Calculations on cubic BaFeO3 (AFM, alternating (111) planes) with BLYP yield a density of states within about 0.4 eV of the Fermi energy of 0.350 states/eV per atom, a largest single-site spin moment (m_max) of 2.997 Bohr magnetons and an E − EFM (reference started ferromagnetic) of 205.3 meV per Fe atom.
Calculations on Ge2 Ni6 P1 (space group No. 189) (+2% (0001) biaxial strain, out-of-plane dimension fixed) with SevenNet-l3i5 (machine-learned potential) yield a strain energy per atom of 10.47 meV/atom and a mean biaxial stress (tension positive) of 6.791 GPa.
Calculations on Ni2CuSn (space group F-43m) (at 4.5 GPa) with r²SCAN yield a volume of 12.7 Å^3/atom. Experiment gives Ni2CuSn (Fm-3m) at ambient pressure a volume of 13.05 Å³/atom (diffraction).
With GGA-PBEsol, we obtain for Al1 La2 O6 Sc1 (space group No. 12) a CBM effective mass of 0.87 m_0.